Computed values

| crystal | space group | case | functional | remark | result | lab value |
|---|---|---|---|---|---|---|
| orthorhombic CuGaSiO₄ | Imma | keeping the CuInSiO₄ lattice | HSE12s | - | calculated smallest direct gap 1.310 eV | - |
| SnCaI<sub>4</sub> | C2/m | - | HSEsol | - | calculated smallest direct gap 2.849 eV | - |
| Al<sub>4</sub>InAsSb<sub>4</sub> | R3m | +0.75% [11-20] uniaxial strain | DFT-r2SCAN | - | calculated smallest direct gap 0.264 eV | - |
| GaAlB2N4 | Pm | - | DSH | - | calculated smallest direct gap 6.046 eV | - |
| ScRbS<sub>2</sub>O<sub>8</sub> | P-3m1 | - | DFT-HSE06 | - | calculated smallest direct gap 6.259 eV | - |
| In<sub>2</sub>RbKAs<sub>2</sub>O | Cm | under +0.75% shear between [010] and [100] | r²SCANh | - | calculated smallest direct gap 1.711 eV; energy relative to the unstrained cell 0.097 meV/atom; shear stress 0.155 GPa | - |
| InGa4AlSb6 | P3m1 | - | HSEsol | - | calculated smallest direct gap 0.393 eV | - |
| BaCaSe<sub>2</sub> | R-3m | - | DFT-HSE06 | - | calculated smallest direct gap 3.374 eV | - |
| 2H-CuAlO2 | P63/mmc | -1% biaxial strain in the (11-20) plane | TASK | - | calculated smallest direct gap 3.185 eV | - |
| orthorhombic antimony selenide | - | - | GW (G0W0 from HSE06) | - | calculated smallest direct gap 1.494 eV | smallest direct gap 1.17 eV (orthorhombic, 298 K) |
| Ga2AlP3 | I-4m2 | - | DFT-HSE06 | - | calculated smallest direct gap 2.534 eV | - |
| ZnMg<sub>3</sub>Se<sub>4</sub> | Amm2 | (010) in-plane biaxial strain of -2% | r²SCAN+D4 | - | calculated smallest direct gap 2.805 eV | - |
| Cd<sub>2</sub>GeSiN<sub>4</sub> | I-4 | - | evGW0@r²SCAN | - | calculated smallest direct gap 2.935 eV | - |
| CuC<sub>2</sub>N<sub>3</sub> (copper(I) dicyanamide) | Cmcm | ε<sub>biax</sub> = +2% in the (001) plane, all other strains zero | HSE06+D3 | - | calculated smallest direct gap 4.195 eV | - |
| GaIn<sub>2</sub>Na<sub>3</sub>O<sub>6</sub> | P-31m | +2% strain along the [0001] axis, no transverse cell relaxation | GW (G0W0 from r²SCAN) | - | calculated smallest direct gap 4.007 eV | - |
| AuGeAs | R3m | keeping the AuSiAs lattice | GW (G0W0 from r²SCAN) | - | calculated smallest direct gap 1.987 eV | - |
| HgZn<sub>2</sub>Mg<sub>3</sub>S<sub>6</sub> | P3m1 | - | DFT-HSE06 | - | calculated smallest direct gap 2.243 eV | - |
| CdAlAsS | R3m | on the lattice of CdAlSbS | r²SCAN+rVV10 | - | calculated smallest direct gap 1.099 eV | - |
| YNaSeTe | R3m | keeping the NaBiSeTe lattice | revPBE0 | - | calculated smallest direct gap 3.936 eV | - |
| InSbS4 | I-4 | - | SCAN | - | calculated smallest direct gap 2.131 eV | - |
| WO<sub>3</sub> (tungsten trioxide) | Pbcm | +1.5% [100] uniaxial strain | HISS+SOC | - | calculated smallest direct gap 3.142 eV | unstrained WO3 (P21/c): smallest direct gap 3.5 eV (direct optical gap, photoelectrochemical) |
| BaCaGe2O6 | Fm-3m | - | DFT-HSE06 | - | calculated smallest direct gap 1.814 eV; hole mass (harmonic mean over directions) 0.931 m_e | - |
| CsRbOsO2F4 | Cm | +1.5% biaxial strain in the (001) plane | DFT-HSE06 | - | calculated smallest direct gap 3.203 eV | - |
| Cu<sub>3</sub>KS<sub>2</sub> | P-3m1 | - | HLE16 | - | calculated smallest direct gap 3.454 eV | Cu3KS2 (C2/m): band gap 1.46 eV (powder, UV-vis absorption) |
| PdNa<sub>2</sub>C<sub>2</sub> | P-3m1 | - | GLLB-SC | - | calculated smallest direct gap 2.553 eV | smallest direct gap 2.09 eV (powder, diffuse reflectance) |
| NaCl-type barium telluride | - | (001) in-plane biaxial strain of -1.5% | RS-DDH | - | calculated smallest direct gap 2.866 eV | - |
| Bi<sub>4</sub>Sr<sub>4</sub>Rb<sub>3</sub>K | I4mm | (001) in-plane biaxial strain of +3.6% | DFT-HSE06 | - | calculated smallest direct gap 1.254 eV; energy relative to the unstrained cell 7.323 meV/atom; mean in-plane stress, positive in tension 0.636 GPa | - |
| SbP5 | Cm | - | r²SCAN+D3(BJ) | - | calculated smallest direct gap 0.547 eV | - |
| YSc2AlN4 | Cmmm | +2.4% biaxial strain in the (010) plane | DFT-PBEsol | - | calculated smallest direct gap 0.177 eV | - |
| InS | Pnnm | - | DFT-HSE06 | doubtful: the result may owe much to the strain of another method's geometry | calculated smallest direct gap 2.541 eV | smallest direct gap 2.58 eV (orthorhombic, single crystal, 10 K, optical absorption) |
| Zn<sub>2</sub>Mg<sub>3</sub>Se<sub>5</sub> | I-4m2 | +3% strain along the [110] axis, no transverse cell relaxation | optB88-vdW | - | calculated smallest direct gap 1.854 eV | - |
| Ca4LaB3O10 | Cm | - | DFT-PBEsol | - | calculated smallest direct gap 4.323 eV | - |